Calculated properties

Crystal	Space group	System	Theory	Remark	Result	experimental value
francium copper arsenide (Fr$_{3}$Cu$_{3}$As$_{2}$)	R$\bar{3}$m	$\mathrm{V_{As}}^{0}$, 32 atoms/cell	DFT-HSE06	-	calculated widest gap near the Fermi level 1.160 eV; calculated gap between filled and empty levels 0.328 eV; net spin moment of the cell 1 μB; largest spin moment on one atom 0.053 μB	-
intermetallic ScInAl	P$\bar{6}$m2	(11$\bar{2}$0) slab, t$_{film}$ = 7.0 Å	r²SCAN+D3(BJ)	-	surface energy 1.21 J/m2	-
intermetallic MgYIr$_{4}$	F$\bar{4}$3m	$\mathrm{Pt_{Ir}}$, 6.25% Pt-doped	DFT-r2SCAN	doubtful: the k-mesh, or the interpolation on it, may be too coarse	density of states within about 0.4 eV of the Fermi level 0.726 states/eV per atom	-
niobium molybdenum oxide (NbMoO$_{5}$)	P4/nmm	$\mathrm{N_{O}}$ (next to 1 Nb), on 1 of 20 sublattice sites	mBEEF	-	density of states within about 0.4 eV of the Fermi level 0.276 states/eV per atom	-
zirconium telluride (Zr$_{5}$Te$_{4}$)	I4/m	$\mathrm{In_{Zr}}$ (12-fold site), on 1 of 15 sublattice sites	DFT-HSE06	-	substitution energy 0.91 eV	-
intermetallic ScPdAuAg	I$\bar{4}$m2	$\mathrm{V_{Ag}}^{0}$, 32 atoms/cell	r²SCAN+SOC	-	density of states within about 0.4 eV of the Fermi level 0.421 states/eV per atom	-
alpha-As2Te3	C2/m	V substituting for As (6-fold site), 1 in 12	DSH	-	net spin moment of the cell 2 μB; largest spin moment on one atom 2.108 μB	-
calcium zinc silicide (CaZn$_{2}$Si$_{2}$)	I4/mmm	$\mathrm{As_{Si}}$, on 1 of 10 sublattice sites	DFT-PBEsol	-	substitution energy 0.08 eV	-
wakefieldite (YVO$_{4}$)	-	$\mathrm{Nb_{Y}}$, on 1 of 6 sublattice sites	DFT (LDA)	doubtful: it includes the strain energy of another functional's geometry	substitution energy 4.76 eV	-
beryllium oxide (BeO)	F$\bar{4}$3m	(110) slab, t$_{film}$ = 10.8 Å	DFT-HSE06	-	calculated smallest direct gap 7.403 eV	bulk BeO (wurtzite, P63mc): band gap 10.6 eV
Ti$_{3}$Sn$_{12}$S$_{15}$P$_{2}$Se$_{13}$	Cm	pair in the far arrangement	HSE06+D3(BJ)	doubtful: a missing or small moment may come from starting with too little spin, or none	net spin moment of the cell 0.000 μB; largest spin moment on one atom 0.000 μB	-
La2Pd4InAl3	C222	neutral Pd-on-Al antisite (4-fold site), 30-atom cell	HSEsol	-	density of states within about 0.4 eV of the Fermi level 0.536 states/eV per atom	-
intermetallic Ir$_{3}$Pt	R$\bar{3}$m	-	TM	-	density of states within about 0.2 eV of the Fermi level 1.087 states/eV per atom; mean Fermi velocity 5.203 10⁵ m/s	-
intermetallic AgIn$_{2}$	Fm$\bar{3}$m	$\mathrm{V_{In}}^{0}$, 24 atoms/cell	r²SCAN+SOC	-	density of states within about 0.4 eV of the Fermi level 0.354 states/eV per atom	-
BaNiO2	-	(100) film, about 14 Å thick, with S for the outermost O	DFT-PBEsol	-	work function 3.84 eV	-
Ca$_{6}$CoNiMn$_{2}$O$_{12}$	R32	-	PET-OMat-S+D3(BJ) (machine-learned potential)	not the ground state	bulk modulus 128 GPa	-
TiMoSi$_{2}$C$_{4}$	P3m1	$\mathrm{C_{Si}}^{0}$ (site 2 of 2), vs. pure elements, 32 atoms/cell	DFT-PBEsol	-	formation energy 4.05 eV	-
intermetallic Ca$_{2}$Pt$_{4}$GaSn$_{3}$	P$\bar{4}$m2	$\mathrm{Ca_{i}}^{0}$, 30 atoms/cell	DFT-HSE06	-	density of states within about 0.4 eV of the Fermi level 0.328 states/eV per atom	-
CdGeBr$_{4}$	C2/m	-	GW (G₀W₀@r²SCAN)	-	calculated smallest direct gap 4.046 eV	-
copper iron aluminum oxide (Cu$_{2}$FeAlO$_{4}$)	P$\bar{3}$m1	(10$\bar{1}$0) slab, t$_{film}$ = 12.2 Å	DFT-r2SCAN	-	ionization potential 4.95 eV	-
BaZnO2	Cmcm	neutral Ba vacancy, 32-atom cell	DFT-PBEsol	doubtful	net spin moment of the cell 0.328 μB; largest spin moment on one atom 0.055 μB	-
intermetallic HfRuPdGa	I$\bar{4}$m2	$\mathrm{H_{i}}^{0}$, vs. pure elements, 32 atoms/cell	DFT-PBEsol	-	formation energy 0.24 eV	-
Zr5Mo	P4/mmm	(101) surface, 6.4 Å film	DFT-PBEsol	-	density of states within about 0.2 eV of the Fermi level 1.399 states/eV per atom	-
Li$_{2}$CdSiS$_{4}$	I$\bar{4}$	-	PET-OMAD-S+D3(BJ) (machine-learned potential)	-	elastic constant C44 25.68 GPa; Poisson's ratio (Hill average) 0.333; longitudinal speed of sound in a polycrystal 4.850 km/s; transverse speed of sound in a polycrystal 2.425 km/s; elastic Debye temperature 300.6 K	-